{"compound": "cubic manganese hexafluorotitanate (MnTiF6)", "space_group": "Fm-3m", "method": "MS-B86bl", "largest spin moment on one atom [μB]": 4.626}
{"compound": "Co4Ni", "space_group": "Immm", "method": "PET-OMat-S (machine-learned potential)", "bulk modulus [GPa]": 170}
{"compound": "triclinic Bi2Te3S", "space_group": "P1", "method": "r²SCAN", "volume [Å³/atom]": 36.0}
{"compound": "hexagonal PtTe", "space_group": "P63/mmc", "method": "optB88-vdW", "remark": "without LO-TO splitting", "highest zone-center phonon [cm-1]": 140, "measured": "PtTe (R-3m): highest zone-centre phonon 185.1 cm⁻¹ (film, Raman)"}
{"compound": "Rb2CsKAg4Te4", "space_group": "C2/m", "method": "PBEsol", "longitudinal speed of sound in a polycrystal [km/s]": 2.978, "transverse speed of sound in a polycrystal [km/s]": 1.685, "elastic Debye temperature [K]": 173.0}
{"compound": "zinc-blende gallium nitride", "space_group": "F-43m", "method": "r²SCAN", "remark": "without LO-TO splitting", "highest zone-center phonon [cm-1]": 546, "measured": "highest zone-centre phonon 552 cm⁻¹"}
{"compound": "trigonal Cd3BeS3Te", "space_group": "P3m1", "method": "PBEsol", "elastic constant C44 [GPa]": 11.74, "Poisson's ratio (Hill average)": 0.437}
{"compound": "monoclinic Ta2W2CN3", "space_group": "Pm", "method": "LAK", "remark": "doubtful: it includes the strain energy of another functional's geometry", "formation energy [eV/atom]": -0.67}
{"compound": "monoclinic Sc2TiSnO7", "space_group": "Cm", "method": "HSE06", "theoretical band gap [eV]": 5.93}
{"compound": "hexagonal Pt5Sn", "space_group": "P-62m", "method": "PBEsol", "formation energy [eV/atom]": -0.20}
{"compound": "K2RuO2Cl4", "space_group": "I4/mmm", "method": "LDA", "formation energy [eV/atom]": -1.46}
{"compound": "cubic CdThF6", "space_group": "Fm-3m", "system": "on the lattice of CaThF6", "method": "r2SCAN+D3(BJ)", "lowest optical phonon at the zone centre (negative if imaginary) [cm⁻¹]": 39.95, "mean electronic relative permittivity": 1.965, "long-wavelength refractive index (mean over directions)": 1.402, "birefringence (extraordinary less ordinary index)": 0.000}
{"compound": "FeAu3", "space_group": "Pmmn", "method": "HSE06", "formation energy [eV/atom]": -0.07}
{"compound": "hexagonal Ca3AuAl3Ge2", "space_group": "P-62m", "method": "r2SCAN+SOC", "density of states within about 0.2 eV of the Fermi level [states/eV per atom]": 0.137}
{"compound": "monoclinic Cu2MgSiSe2Te2", "space_group": "C2", "method": "PET-MAD-S 1.6 (machine-learned potential)", "volume [Å³/atom]": 24.7}
{"compound": "CrB-type VB", "space_group": "Cmcm", "system": "-1.2% biaxial strain in the (100) plane", "method": "PET-OMAD-S (machine-learned potential)", "lowest optical phonon at the zone centre (negative if imaginary) [cm⁻¹]": 292.4}
{"compound": "α-boron", "space_group": "R-3m", "system": "at 7.5 GPa", "method": "r²SCAN", "shear modulus (Hill average) [GPa]": 224.4, "Young's modulus (Hill average) [GPa]": 515.1, "elastic constant C11 [GPa]": 521.1, "elastic constant C12 [GPa]": 129.0, "elastic constant C13 [GPa]": 54.84, "measured": "B (amorphous) at ambient pressure: Young's modulus 441 GPa; B (phase not stated) at ambient pressure: shear modulus 180 GPa (vapour-deposited filament with thin tungsten boride core, amorphous to extremely fine-grained)"}
{"compound": "trigonal LaMnSbO6", "space_group": "P312", "system": "-3% biaxial strain in the (10-10) plane, other dimensions held", "method": "optB86b-vdW+U", "magnetic moment [μB/atom]": 0.33}
{"compound": "tetragonal MgY2SnN4", "space_group": "I-42m", "method": "PET-OMat-S (machine-learned potential)", "shear modulus (Hill average) [GPa]": 37.34, "Young's modulus (Hill average) [GPa]": 100.1, "elastic constant C11 [GPa]": 142.4, "elastic constant C12 [GPa]": 86.08, "elastic constant C13 [GPa]": 89.73, "elastic constant C33 [GPa]": 124.0}
{"compound": "trigonal Ga2NAs", "space_group": "P3m1", "system": "+1% biaxial strain in the (11-20) plane", "method": "SevenNet-0 (machine-learned potential)", "remark": "without LO-TO splitting", "highest zone-center phonon [cm-1]": 452}
{"compound": "trigonal NbVN2", "space_group": "P3m1", "method": "MS-PBEl", "theoretical band gap [eV]": 0.00}
{"compound": "Cs2AgRhF6", "space_group": "Fm-3m", "method": "r²SCAN", "remark": "without LO-TO splitting", "highest zone-center phonon [cm-1]": 491}
{"compound": "hexagonal LiGeN", "space_group": "P63mc", "method": "r²SCAN", "lattice constant a [Å]": 2.987, "lattice constant c [Å]": 9.333, "density [g/cm³]": 4.310, "mean distance to the nearest neighbour [Å]": 2.040}
{"compound": "orthorhombic TaZrTi2N4", "space_group": "Pmm2", "method": "SevenNet-l3i5 (machine-learned potential)", "formation energy [eV/atom]": -1.52}
{"compound": "tetragonal AuAgCu2", "space_group": "P4/mmm", "method": "PBEsol", "resistivity times mean free path, ρλ (mean over directions) [10⁻¹⁶ Ω m²]": 9.070, "resistivity times mean free path, ρλ (in the basal plane) [10⁻¹⁶ Ω m²]": 8.979, "resistivity times mean free path, ρλ (along c) [10⁻¹⁶ Ω m²]": 9.257, "Poisson's ratio (Hill average)": 0.376, "longitudinal speed of sound in a polycrystal [km/s]": 4.080, "transverse speed of sound in a polycrystal [km/s]": 1.817}
{"compound": "trigonal Hg3Ga3Te2SeI3", "space_group": "P31m", "method": "rVV10", "electron effective mass [m_e]": 0.13}
{"compound": "tetragonal TiAuZn2", "space_group": "P4/mmm", "method": "BLYP", "theoretical band gap [eV]": 0.00}
{"compound": "CdZn2Se3", "space_group": "P3m1", "method": "r²SCAN", "remark": "without LO-TO splitting", "highest zone-center phonon [cm-1]": 228}
{"compound": "monoclinic Tl2BaSn2Te4", "space_group": "C2/m", "system": "-3% uniaxial strain along [010]", "method": "r2SCAN+rVV10", "volume [Å³/atom]": 35.4}
{"compound": "trigonal WTa3Se4Te4", "space_group": "P3m1", "method": "rVV10", "formation energy [eV/atom]": -0.37}
{"compound": "Ta3Nb2Ag", "space_group": "P4/mmm", "method": "r²SCAN", "density of states within about 0.2 eV of the Fermi level [states/eV per atom]": 0.912, "Drude plasma energy (mean over directions) [eV]": 5.272, "Drude plasma energy (in the basal plane) [eV]": 5.845, "Drude plasma energy (along c) [eV]": 3.880, "resistivity times mean free path, ρλ (mean over directions) [10⁻¹⁶ Ω m²]": 8.872, "resistivity times mean free path, ρλ (in the basal plane) [10⁻¹⁶ Ω m²]": 7.281}
{"compound": "hexagonal Zr2InZn6", "space_group": "P6/mmm", "method": "PET-OMAD-S (machine-learned potential)", "formation energy [eV/atom]": -0.18}